{"compound": "MnCo2Ga3", "space_group": "P4/mmm", "method": "LDA", "net moment [μB per atom]": 0.43}
{"compound": "monoclinic Mg2CdZnS4", "space_group": "Cm", "system": "under 1.5 GPa pressure", "method": "r²SCAN", "lattice constant a [Å]": 6.873, "lattice constant b [Å]": 11.88, "lattice constant c [Å]": 13.10, "density [g/cm³]": 3.354, "mean distance to the nearest neighbour [Å]": 2.384, "shortest distance from Mg to its first shell of neighbours [Å]": 2.408}
{"compound": "trigonal RaAs2O6", "space_group": "P-31m", "method": "M05", "computed smallest direct gap [eV]": 6.561}
{"compound": "monoclinic Sn2CdHgS4", "space_group": "P2/m", "method": "N12", "computed band gap [eV]": 0.00}
{"compound": "tetragonal Ru4CoAu4", "space_group": "I4/mmm", "method": "HISS", "remark": "doubtful", "volume [Å³ per atom]": 15.9}
{"compound": "rhombohedral CrAs2Se6", "space_group": "R3", "method": "HSEsol", "net moment [μB per atom]": 0.26}
{"compound": "VPt3", "space_group": "Pm-3m", "method": "r²SCAN", "bulk modulus [GPa]": 251}
{"compound": "hexagonal LaV2", "space_group": "P6/mmm", "method": "r²SCAN", "remark": "not the ground state; doubtful", "volume [Å³ per atom]": 20.8}
{"compound": "WNb2S3Se3", "space_group": "P3m1", "method": "r2SCAN+rVV10", "remark": "doubtful: it includes the strain energy of another functional's geometry", "energy of formation [eV per atom]": -0.86}
{"compound": "monoclinic GaAs5", "space_group": "Cc", "system": "under 2 GPa pressure", "method": "rev-vdW-DF2", "density of states within about 0.4 eV of the Fermi level [states/eV per atom]": 0.324}
{"compound": "orthorhombic Sn3S", "space_group": "Pmm2", "system": "(001) biaxial strain, ε = +1%", "method": "vdW-DF-cx", "volume [Å³ per atom]": 27.2}
{"compound": "monoclinic ScRhCoSi2", "space_group": "C2", "system": "+1% axial strain along [100] at fixed cross-section", "method": "GGA-PBEsol", "density of states within about 0.4 eV of the Fermi level [states/eV per atom]": 0.524, "energy relative to the unstrained cell [meV/atom]": 1.324, "uniaxial stress, positive in tension [GPa]": 3.027}
{"compound": "MoAu4", "space_group": "I4/m", "method": "vdW-DF2", "density of states within about 0.2 eV of the Fermi level [states/eV per atom]": 1.269}
{"compound": "tetragonal Cs2Cd2PBi", "space_group": "P4mm", "system": "fixed Cs2Cd2AsBi cell", "method": "GGA-PBEsol", "computed band gap [eV]": 0.00}
{"compound": "cubic C4H12Br4FeAs", "space_group": "F-43m", "system": "applied [001]–[110] shear of +4.5%", "method": "HSE06+D3", "largest spin moment on one atom [μB]": 3.949, "energy relative to the unstrained cell [meV/atom]": 0.390, "shear stress [GPa]": 0.165}
{"compound": "monoclinic MnBGe", "space_group": "P21/m", "method": "PET-OMat-S (machine-learned potential)", "shear modulus (Hill average) [GPa]": 101.3, "Young's modulus (Hill average) [GPa]": 251.7, "Poisson's ratio (Hill average)": 0.242, "longitudinal speed of sound in a polycrystal [km/s]": 6.526, "transverse speed of sound in a polycrystal [km/s]": 3.808, "elastic Debye temperature [K]": 566.0}
{"compound": "tetragonal PbCaSn2O6", "space_group": "P4/mmm", "method": "GGA-PBEsol", "remark": "doubtful", "hole mass (harmonic mean over directions) [m_e]": 1.416}
{"compound": "trigonal TaTi4S6Se4", "space_group": "P3m1", "method": "r2SCAN+rVV10", "density of states within about 0.4 eV of the Fermi level [states/eV per atom]": 0.326}
{"compound": "CaAg6Sn2", "space_group": "P4/mmm", "system": "on the lattice of SrAg6Sn2", "method": "GGA-PBEsol", "density of states within about 0.2 eV of the Fermi level [states/eV per atom]": 0.309}
{"compound": "beta-cristobalite SiO2", "space_group": "I-42d", "system": "(100) biaxial strain, ε = +1.2%", "method": "HSE", "volume [Å³ per atom]": 15.9, "experimental value": "unstrained SiO2 (P3221): volume = 12.55 Å³/atom (diffraction)"}
{"compound": "monoclinic Ga4Al2P3As3", "space_group": "Pm", "system": "uniaxial [100] strain of +3.6%", "method": "GFN1-xTB (tight binding)", "volume [Å³ per atom]": 23.0}
{"compound": "tetragonal HgPt5Pd2", "space_group": "I4/mmm", "method": "r2SCAN+SOC", "density of states within about 0.2 eV of the Fermi level [states/eV per atom]": 1.194}
{"compound": "monoclinic ScInSe3", "space_group": "P21/m", "method": "GGA-PBEsol", "remark": "doubtful", "mean electronic relative permittivity": 10.16, "long-wavelength refractive index (mean over directions)": 3.187}
{"compound": "tetragonal Rb2TiWN4", "space_group": "I-4", "system": "(001) biaxial strain, ε = -1%", "method": "r²SCAN", "hole mass (harmonic mean over directions) [m_e]": 0.704, "energy relative to the unstrained cell [meV/atom]": 1.160, "mean in-plane stress, positive in tension [GPa]": -1.013}
{"compound": "C4Cl3CoO4Sn", "space_group": "R3", "method": "rVV10", "volume [Å³ per atom]": 19.7}
{"compound": "orthorhombic Ga2ZrO5", "space_group": "Cmcm", "method": "r²SCAN", "computed band gap [eV]": 4.19}
{"compound": "tetragonal CsHg2P", "space_group": "I41/amd", "method": "MACE-MPA-0 (machine-learned potential)", "remark": "doubtful: it relaxed to a cell whose proportions differ from the given one's by over 8%", "volume [Å³ per atom]": 47.4}
{"compound": "orthorhombic ZnSnAsP", "space_group": "I212121", "system": "+3.6% axial strain along [100] at fixed cross-section", "method": "GW (G0W0 from r2SCAN)", "computed smallest direct gap [eV]": 0.873}
{"compound": "hexagonal SrMgAl4", "space_group": "P6/mmm", "method": "r²SCAN", "density [g/cm³]": 2.718, "mean distance to the nearest neighbour [Å]": 2.854, "lattice constant a [Å]": 4.606, "lattice constant c [Å]": 7.311}
{"compound": "tetragonal Ta3Bi4", "space_group": "I4/mmm", "method": "HSE", "density of states within about 0.2 eV of the Fermi level [states/eV per atom]": 0.598}
{"compound": "tetragonal Ba5SrLa2Sn8", "space_group": "I4/mmm", "method": "GGA-PBEsol", "remark": "without LO-TO splitting", "top optical phonon [cm⁻¹]": 142}
{"compound": "rhombohedral ZnCdSe2", "space_group": "R3m", "method": "PET-OMat-S+D3(BJ) (machine-learned potential)", "bulk modulus [GPa]": 55}